tetragonal PdNi3 (No. 123)
functional: PET-OMat-S (machine-learned potential)
c44: 112.8 GPa
Poisson's ratio νH in the Hill approximation: 0.319

rhombohedral In4GaP5 (No. 160)
functional: PET-OMat-S (machine-learned potential)
c44: 29.34 GPa

tetragonal PdNiSi2 (No. 99)
functional: PET-OMat-S (machine-learned potential)
c44: 85.95 GPa

rhombohedral Hf4ZrC5 (No. 166)
functional: PET-OMat-S (machine-learned potential)
c44: 175.0 GPa
Poisson's ratio νH in the Hill approximation: 0.211

Ag2Al5 (R-3m)
functional: PET-MAD-S 1.6 (machine-learned potential)
c44: 28.36 GPa
Poisson's ratio νH in the Hill approximation: 0.339

CaMnCoP2 (I-4m2)
functional: PET-OMat-S (machine-learned potential)
c44: 77.28 GPa
Poisson's ratio νH in the Hill approximation: 0.138
aggregate compressional wave velocity VP: 5.890 km/s
aggregate shear-wave velocity VS: 3.818 km/s
θD from elastic constants: 508.3 K

tetragonal SiSe2 (No. 122)
functional: SevenNet-l3i5+D3(BJ) (machine-learned potential)
c44: 29.30 GPa
Poisson's ratio νH in the Hill approximation: 0.224
aggregate compressional wave velocity VP: 3.449 km/s
aggregate shear-wave velocity VS: 2.056 km/s
θD from elastic constants: 231.7 K

trigonal Mg2Cd4SSe5 (No. 156)
functional: PET-OMAD-S (machine-learned potential)
c44: 11.96 GPa
frequency of the highest optical mode at Γ in the computed cell: 297.2 cm^-1

rhombohedral GaLu3O6 (No. 146)
functional: MACE-MPA-0+D3(BJ) (machine-learned potential)
c44: 73.35 GPa
frequency of the highest optical mode at Γ in the computed cell: 616.7 cm^-1
Poisson's ratio νH in the Hill approximation: 0.312
aggregate compressional wave velocity VP: 5.263 km/s
aggregate shear-wave velocity VS: 2.749 km/s
θD from elastic constants: 395.5 K

trigonal CoCu (No. 164)
functional: MEAM (force field)
c44: 51.55 GPa

rhombohedral InAlO3 (No. 155)
functional: MACE-MPA-0 (machine-learned potential)
c44: 79.93 GPa
frequency of the highest optical mode at Γ in the computed cell: 654.4 cm^-1
Poisson's ratio νH in the Hill approximation: 0.299
aggregate compressional wave velocity VP: 7.198 km/s
aggregate shear-wave velocity VS: 3.855 km/s
θD from elastic constants: 579.1 K

tetragonal PtBi2 (No. 139)
functional: MACE-MPA-0 (machine-learned potential)
c44: 5.54 GPa
Poisson's ratio νH in the Hill approximation: 0.406
aggregate compressional wave velocity VP: 2.024 km/s
aggregate shear-wave velocity VS: 0.806 km/s
θD from elastic constants: 92.02 K
experiment: PtBi2 (cubic beta phase, Pa-3): Debye temperature 199 K (single crystal, calorimetric, relaxation calorimetry)